Simulation summary

Formula & Space group & Case & Functional & Computed minimum direct band gap [eV] & measured \\
\hline
Pb$_{4}$CdSTe$_{4}$ & R3m, rhombohedral & - & TASK & 1.489 & - \\
NaLuPo2 & R-3m & +2.4% uniaxial strain along [11-20], other dimensions held & r2SCAN & 1.938 & - \\
Ba$_{2}$Sr$_{2}$P$_{2}$O & I4/mmm, tetragonal & biaxially strained by -1% in the (001) plane & GW (G0W0 from r²SCAN) & 1.456 & - \\
TeO2 & P212121 & - & B1WC & 4.398 & TeO2 (alpha-TeO2 (paratellurite), P41212): smallest direct gap 3.79 eV (powder, diffuse reflectance spectroscopy) \\
Cs$_{3}$Rb$_{2}$CuSb$_{2}$ & R$\bar{3}$m, rhombohedral & - & GW (G0W0 from PBEsol) & 1.924 & - \\
barium aluminate & I4$_{1}$/a, tetragonal & - & HSE06 & 4.176 & BaAl2O4 (P63): optical gap 6.5 eV (roughly, at 10 K, by ultraviolet excitation spectroscopy, on a powder) \\
RbLaO$_{2}$ & R$\bar{3}$m, rhombohedral & - & HSE06@PBE & 4.930 & - \\
AlSiCN & P3m1, trigonal & biaxially strained by -2.4% in the (0001) plane & HSE06 & 5.556 & - \\
NaK$_{3}$TiS$_{4}$ & P$\bar{4}$3m, cubic & - & evGW0@PBEsol & 3.829 & - \\
C6H4ClNO2 & P1 & at 3 GPa & r²SCAN+D3(BJ) & 3.456 & - \\
GeF4 & I-43m & at 6 GPa & DD-RSH-CAM & 12.94 & - \\
RbHS & Cmcm & +1% biaxial strain in the (001) plane & HSE06 & 4.190 & - \\